Compound & Symmetry & System & observed & Functional & Remark & Result \\
\hline
SrYPt$_2$Zn$_2$ & P-3m1 & - & - & DFT-HSE06 & doubtful & near-Fermi-level density of states (DOS, window half-width ≈ 0.2 eV) 0.650 states/eV per atom \\
Zr$_3$S$_2$SeTe$_3$ & R3 & - & - & r²SCAN+rVV10 & - & enthalpy of formation -1.41 eV/atom \\
Zn$_2$Cd$_4$SeTe$_5$ & P3m1 & (0001) plane strained biaxially by +3%, remaining dimensions unchanged & - & DFT-PBEsol & without LO-TO splitting & highest optical phonon frequency at Γ 205 cm⁻¹ \\
Cd$_2$InGa$_3$O$_8$ & R-3m & - & - & DFT-r2SCAN & without LO-TO splitting & highest optical phonon frequency at Γ 682 cm⁻¹ \\
W$_2$Mo$_2$Te$_3$S$_3$Se$_2$ & Pm & - & - & DFT-HSE06 & - & theoretical energy gap 1.21 eV \\
ε-indium monoselenide & - & ε$_{biax}$ = +2.4% in the (0001) plane & unstrained InSe (P-6m2): band gap 1.31 eV (4 K, near-band-edge photoluminescence peak) & HLE17 & - & theoretical minimum vertical band gap 0.452 eV \\
YTiAl$_4$ & F-43m & - & - & HISS & - & volume per atom 17.9 Å3/atom \\
Cu$_2$SnSiO$_6$ & Pmm2 & shear strain of +1.5% between the [100] and [010] directions & - & PET-OMat-S (machine-learned potential) & not the ground state; without LO-TO splitting & highest optical phonon frequency at Γ 893 cm⁻¹ \\
AuZn$_3$ & Pm-3m & same cell size and shape as AuNi$_3$ & - & DFT-PBEsol & without LO-TO splitting & highest optical phonon frequency at Γ 277 cm⁻¹ \\
Zn2NiSi & P63/mmc & - & - & MS-PBEl & doubtful: it includes the strain energy of another functional's geometry & enthalpy of formation -0.16 eV/atom \\
CdHgZn2S4 & I-42m & - & - & DFT-PBEsol & - & electron effective mass 0.11 m_0 \\
SrCrF6 & P312 & on the lattice of SrMoF6 & - & HISS & - & net magnetic moment μ 0.25 Bohr magnetons per atom \\
BaAlAu$_2$Zn & I-4m2 & same cell size and shape as BaMgAu$_2$Zn & - & DFT (LDA) & - & near-Fermi-level density of states (DOS, window half-width ≈ 0.2 eV) 0.520 states/eV per atom \\
CsKLiP & R3m & - & - & DFT-PBEsol & doubtful: two programs disagree under PBEsol & volume per atom 36.6 Å3/atom \\
Ba$_5$SSe$_4$ & Immm & - & - & DFT-PBEsol & - & theoretical minimum vertical band gap 1.932 eV \\
MgZnCd$_2$S$_3$Se & Cm & - & - & DFT-r2SCAN & - & mean nearest-neighbour (NN) distance of cadmium for a coordination number of 4 2.556 Å; mean nearest-neighbour (NN) distance of zinc for a coordination number of 4 2.404 Å \\